Crystal & Symmetry & Case & Method & Remark & V/N [Å³/atom] & measured \\
\hline
cubic yttrium indium nitride (Y$_{3}$InN) & Pm$\bar{3}$m, No. 221 & +2.25% (001) biaxial strain & AM05 & - & 22.5 & - \\
Si3CGe2 & I-4m2 & -2.4% uniaxial strain along [110] & DFT-LDA & - & 16.3 & - \\
rhombohedral hafnium aluminum boride (Hf$_{3}$Al$_{4}$B$_{2}$) & R32, No. 155 & - & OFR2 & - & 15.0 & - \\
tetragonal Cs$_{2}$SCl$_{4}$Br$_{2}$ & I4/mmm, No. 139 & - & r²SCAN & - & 31.9 & - \\
tetragonal strontium copper nitride (Sr$_{4}$Cu$_{2}$N) & I4/mmm, No. 139 & - & PET-OMat-S (machine-learned potential) & - & 29.8 & - \\
beta-gallium monoselenide & P6$_{3}$/mmc, No. 194 & - & PBEsol+D3(BJ) & - & 23.2 & volume 24.13 Å³/atom (diffraction) \\
Ca6SeS5 & P-62m & - & PET-OMat-S+D3(BJ) (machine-learned potential) & - & 23.2 & - \\
trigonal intermetallic Nb$_{2}$Ru & P$\bar{3}$m1, No. 164 & external pressure of 6 GPa & MS0 & - & 15.8 & - \\
orthorhombic intermetallic NbVNi$_{4}$ & Cmmm, No. 65 & - & PET-OMat-S (machine-learned potential) & - & 12.5 & - \\
monoclinic LiSbS & P2$_{1}$/m, No. 11 & - & r2SCAN+rVV10 & - & 23.0 & - \\
rhombohedral intermetallic Ta$_{2}$BeCo$_{3}$ & R$\bar{3}$m, No. 166 & - & OFR2 & - & 11.9 & - \\
trigonal indium aluminum arsenide (In$_{5}$AlAs$_{6}$) & P3m1, No. 156 & -1.5% [1$\bar{1}$00] uniaxial strain & HSE & - & 27.3 & - \\
orthorhombic ordered Ta$_{0.5}$Nb$_{0.5}$ & Cmme, No. 67 & - & r2SCAN+SOC & - & 18.0 & - \\
tetragonal copper magnesium aluminum sulfide (CuMg$_{2}$AlS$_{4}$) & I$\bar{4}$2m, No. 121 & - & r2SCAN+D3(BJ)-ATM & - & 20.2 & - \\
orthorhombic silver scandium fluoride (Ag$_{2}$ScF$_{5}$) & Immm, No. 71 & external pressure of 6 GPa & rev-vdW-DF2 & - & 13.4 & - \\
tetragonal ordered AlAs$_{0.25}$Sb$_{0.75}$ & P$\bar{4}$m2, No. 115 & +1% [100] uniaxial strain & r²SCAN & - & 27.9 & - \\
orthorhombic ordered In$_{0.5}$Al$_{0.5}$P$_{0.5}$As$_{0.5}$ & Pmm2, No. 25 & - & GGA-PBEsol & - & 24.0 & - \\
Sr2FeO3 & Immm & - & HSE & doubtful & 15.0 & - \\
orthorhombic CGe & I2$_{1}$2$_{1}$2$_{1}$, No. 24 & - & GGA-PBEsol & - & 12.1 & - \\
NiZn2Si & I-4m2 & - & PET-OMat-S (machine-learned potential) & - & 13.0 & - \\
tetragonal silver gallium ditelluride & I$\bar{4}$2d, No. 122 & - & GGA-PBEsol & - & 29.8 & volume 29.51 Å³/atom (diffraction) \\
monoclinic yttrium germanide (YGe) & P2$_{1}$/m, No. 11 & - & r2SCAN+SOC & - & 22.7 & - \\
rhombohedral nickel cobalt oxide (NiCoO$_{2}$) & R$\bar{3}$m, No. 166 & +2.4% (0001) biaxial strain & rigid-ion Morse (force field) & - & 13.8 & - \\
tetragonal ordered AlAs$_{0.5}$Sb$_{0.5}$ & P$\bar{4}$m2, No. 115 & +2.4% (001) biaxial strain & PET-OMAD-S (machine-learned potential) & - & 26.5 & - \\